We ran DFT-HSE06 on a gallium atom occupying a zinc lattice site in BeZnS2 (space group I-42d, #122) (1 in every 8 substituted) and found that its calculated widest gap in the density of states around EF is 2.677 eV and its calculated ε(lowest unoccupied) − ε(highest occupied) is 0.000 eV.

When ordered Ga0.875Al0.125As (space group Cmm2, #35) is calculated with r2SCAN+rVV10, the calculated widest gap in the density of states around EF is 1.221 eV and the calculated ε(lowest unoccupied) − ε(highest occupied) is 1.221 eV.

We ran HISS on Rb2CoSe2 (space group Ibam) (remark: not the ground state) and found that its calculated widest gap in the density of states around EF is 3.234 eV, its calculated ε(lowest unoccupied) − ε(highest occupied) is 3.234 eV and its maximum spin magnetic moment on a single atom is 2.645 Bohr magnetons.

When BSF (space group P2_1/m, #11) is calculated with r2SCAN+D3(BJ), the calculated widest gap in the density of states around EF is 3.295 eV and the calculated ε(lowest unoccupied) − ε(highest occupied) is 3.295 eV.

We ran PBE0 on a neutral S vacancy (site 2 of 6) in Cd2Zn5S6Te (space group R3m) (42-atom cell) and found that its calculated widest gap in the density of states around EF is 1.572 eV and its calculated ε(lowest unoccupied) − ε(highest occupied) is 1.572 eV.

We ran DFT-HSE06 on a lead atom occupying a tin lattice site in Na2SnBr4 (space group Cmmm, #65) (1 in every 4 substituted) and found that its calculated widest gap in the density of states around EF is 3.404 eV and its calculated ε(lowest unoccupied) − ε(highest occupied) is 3.404 eV.

When a neutral H vacancy in SrAsH (space group R3m) (48-atom cell) is calculated with r2SCANh, the calculated widest gap in the density of states around EF is 1.000 eV, the net μ_spin per cell is 1 Bohr magnetons and the maximum spin magnetic moment on a single atom is 0.105 Bohr magnetons.

We ran DFT-HSE06 on a cobalt atom occupying a molybdenum lattice site in wolframite-type nickel(II) molybdate (1 in every 4 substituted) and found that its calculated widest gap in the density of states around EF is 0.451 eV, its calculated ε(lowest unoccupied) − ε(highest occupied) is 0.451 eV, its net μ_spin per cell is 7 Bohr magnetons and its maximum spin magnetic moment on a single atom is 1.598 Bohr magnetons. In experiments on undoped NiMoO4 (P2/c), the band gap is 1.7 eV (polycrystal, 295 K, optical reflectance edge).

We ran DFT-HSE06 on a neutral Br interstitial in Rb2NaScBr6 (space group I4/m) (30-atom cell) and found that its calculated widest gap in the density of states around EF is 2.607 eV, its calculated ε(lowest unoccupied) − ε(highest occupied) is 1.537 eV, its net μ_spin per cell is 1 Bohr magnetons and its maximum spin magnetic moment on a single atom is 0.403 Bohr magnetons.

When a sulfur atom occupying an oxygen lattice site (3-fold site) in magnesium molybdate (MgMoO4) (space group Cmcm, #63) (1 in every 24 substituted) is calculated with DFT-r2SCAN, the calculated widest gap in the density of states around EF is 3.374 eV and the calculated ε(lowest unoccupied) − ε(highest occupied) is 3.374 eV. Measurements on undoped MgMoO4 (C2/m) find a band gap of 4.97 eV (single crystal, optical absorption edge).

When an arsenic atom occupying a zinc lattice site (site 1 of 2) in Zn3Ta2O8 (space group C2/c, #15) (1 in every 6 substituted) is calculated with DFT-HSE06, the calculated widest gap in the density of states around EF is 2.351 eV, the calculated ε(lowest unoccupied) − ε(highest occupied) is 1.569 eV, the net μ_spin per cell is 1 Bohr magnetons and the maximum spin magnetic moment on a single atom is 0.401 Bohr magnetons. In the lab, undoped Zn3Ta2O8 (C2/c) shows a band gap of 4.5 eV (powder, UV-Vis diffuse reflectance).

When Cu substituting for V in scheelite-type ScVO4 (space group I41/a) (1 in 10) is calculated with DFT-PBEsol (remark: doubtful), the calculated widest gap in the density of states around EF is 1.605 eV. In the lab, undoped ScVO4 (I41/amd) shows an optical gap of 3.49 eV (77 K, lowest band of the luminescence excitation spectrum).

When alpha-K3NiO2 is calculated with M05-2X, the calculated widest gap in the density of states around EF is 5.324 eV, the calculated ε(lowest unoccupied) − ε(highest occupied) is 5.324 eV and the maximum spin magnetic moment on a single atom is 1.035 Bohr magnetons.

When a lutetium atom occupying a strontium lattice site in CsSrCO3F (space group Amm2, #38) (1 in every 4 substituted) is calculated with WC, the calculated widest gap in the density of states around EF is 4.142 eV and the calculated ε(lowest unoccupied) − ε(highest occupied) is 0.000 eV.

When Cl substituting for S (next to 2 Cu and 1 V) in RbCu2VS4 (space group Ama2) (1 in 16) is calculated with DFT-HSE06, the calculated widest gap in the density of states around EF is 2.015 eV, the calculated ε(lowest unoccupied) − ε(highest occupied) is 2.015 eV, the net μ_spin per cell is 1 Bohr magnetons and the maximum spin magnetic moment on a single atom is 0.963 Bohr magnetons. When undoped RbCu2VS4 (Ama2) is measured, the band gap is 1.45 eV (optical measurement).

When an oxygen atom occupying a phosphorus lattice site (site 3 of 3) in Al3NP2 (space group P-4m2, #115) (1 in every 16 substituted) is calculated with DFT-r2SCAN, the calculated widest gap in the density of states around EF is 0.365 eV and the calculated ε(lowest unoccupied) − ε(highest occupied) is 0.000 eV.

We ran DFT-HSE06 on a tantalum atom occupying a zirconium lattice site in barium zirconium oxide (BaZrO3) (space group R-3c, #167) (1 in every 6 substituted) and found that its calculated widest gap in the density of states around EF is 4.281 eV and its calculated ε(lowest unoccupied) − ε(highest occupied) is 0.000 eV. Experimentally, undoped BaZrO3 (cubic perovskite, Pm-3m) has a band gap of 5.3 eV.

We ran BEEF-vdW on Ga7P3As3Sb (space group Imm2) and found that its calculated widest gap in the density of states around EF is 0.560 eV and its calculated ε(lowest unoccupied) − ε(highest occupied) is 0.560 eV.

We ran mTASK on a neutral P vacancy (site 4 of 6) in GaAl4BP6 (space group P1) (24-atom cell) and found that its calculated widest gap in the density of states around EF is 0.763 eV and its calculated ε(lowest unoccupied) − ε(highest occupied) is 0.000 eV.

When SrClBr (space group P4/nmm) is calculated with r2SCAN+rVV10, the calculated widest gap in the density of states around EF is 4.748 eV and the calculated ε(lowest unoccupied) − ε(highest occupied) is 4.748 eV.

We ran DFT-HSE06 on a cadmium atom occupying a zinc lattice site (site 4 of 7) in Zn7S4Se3 (space group Cm, #8) (1 in every 14 substituted) and found that its calculated widest gap in the density of states around EF is 2.540 eV and its calculated ε(lowest unoccupied) − ε(highest occupied) is 2.540 eV.

We ran LC-ωPBE on a tungsten atom occupying a molybdenum lattice site in lanarkite-type lead oxymolybdate (25% W doping) (remark: doubtful: differences from other cells or methods may come from unequal k-meshes, smearings or other settings) and found that its calculated widest gap in the density of states around EF is 8.885 eV and its calculated ε(lowest unoccupied) − ε(highest occupied) is 8.885 eV. Experiment gives undoped Pb2MoO5 (C2/m) a band gap of 4.25 eV (single crystal, optical absorption edge).

We ran r2SCAN50 on C40 tungsten silicide and found that its calculated widest gap in the density of states around EF is 2.353 eV and its calculated ε(lowest unoccupied) − ε(highest occupied) is 2.353 eV. Experimentally, WSi2 (hexagonal, P6222) has a band gap of 0.4 eV (film, thermal gap from intrinsic region above 800 K, metastable phase, sheet resistivity vs temperature).

We ran DFT (LDA) on magnesium tetraboride (MgB4) (space group Pnma, #62) and found that its calculated widest gap in the density of states around EF is 0.355 eV and its calculated ε(lowest unoccupied) − ε(highest occupied) is 0.355 eV.

We ran DFT (LDA) on a neutral vacant bismuth site (site 3 of 3) in Sc2Bi3SbTe9 (space group P1, #1) (30 atoms per supercell) (remark: doubtful: the moment doesn't fit the electron count, so bands are partly filled on this k-mesh) and found that its calculated widest gap in the density of states around EF is 0.903 eV and its calculated ε(lowest unoccupied) − ε(highest occupied) is 0.000 eV.

We ran DFT-HSE06 on Al5SiAs2Sb4 (space group P1) (close pair) and found that its calculated widest gap in the density of states around EF is 0.418 eV and its calculated ε(lowest unoccupied) − ε(highest occupied) is 0.000 eV.

When a neutral aluminum-on-gallium antisite (site 2 of 3) in ordered CuGa0.75Al0.25O2 (space group P2/m, #10) (32 atoms per supercell) is calculated with DD-r2SCANH, the calculated widest gap in the density of states around EF is 3.264 eV and the calculated ε(lowest unoccupied) − ε(highest occupied) is 3.264 eV.

When a tellurium atom occupying a selenium lattice site (site 2 of 3) in ordered Cd0.75Zn0.25S0.25Se0.75 (space group P3m1, #156) (1 in every 12 substituted) is calculated with r2SCAN+D3(BJ), the calculated widest gap in the density of states around EF is 0.939 eV and the calculated ε(lowest unoccupied) − ε(highest occupied) is 0.939 eV.

We ran DFT-PBEsol on Si substituting for P in chalcopyrite CdGeP2 (space group I-42d) (6.25% Si) and found that its calculated widest gap in the density of states around EF is 0.640 eV and its calculated ε(lowest unoccupied) − ε(highest occupied) is 0.000 eV. When undoped CdGeP2 (I-42d) is measured, the band gap is 1.8 eV (0 K).

We ran DFT-HSE06 on CsCu3S2 (space group P-3m1, #164) and found that its calculated widest gap in the density of states around EF is 2.684 eV and its calculated ε(lowest unoccupied) − ε(highest occupied) is 2.684 eV.

When a hafnium atom occupying a zirconium lattice site in LiZrPdAl (space group F-43m, #216) (1 in every 8 substituted) is calculated with evGW0@r2SCAN, the calculated widest gap in the density of states around EF is 1.216 eV and the calculated ε(lowest unoccupied) − ε(highest occupied) is 1.216 eV.

We ran revPBE0 on BeZn3Te4 (space group P-43m, #215) and found that its calculated widest gap in the density of states around EF is 3.408 eV and its calculated ε(lowest unoccupied) − ε(highest occupied) is 3.408 eV.